Simulation summary

According to MACE-MPA-0 (machine-learned potential), Sc2GaAl (Cmmm) has a B_0 of 76 GPa. According to MACE-MPA-0 (machine-learned potential), LaYCuO4 (Aem2) (-2.4% isotropic strain within the (010) plane) has a mean atomic volume of 13 A^3/atom. At the PBE+D3(BJ) level, CuBiAsCl (R3m) (under an applied pressure of 1 GPa) shows a relative volume variation of -2.689 %. According to AM05, MgZn3O4 (P3m1) (same cell size and shape as CdZn3O4) has a theoretical E_g (direct) of 1.032 eV. Experimentally, MgZn3O4 (alloy, P63mc) has a band gap of 3.83 eV (film, optical absorption).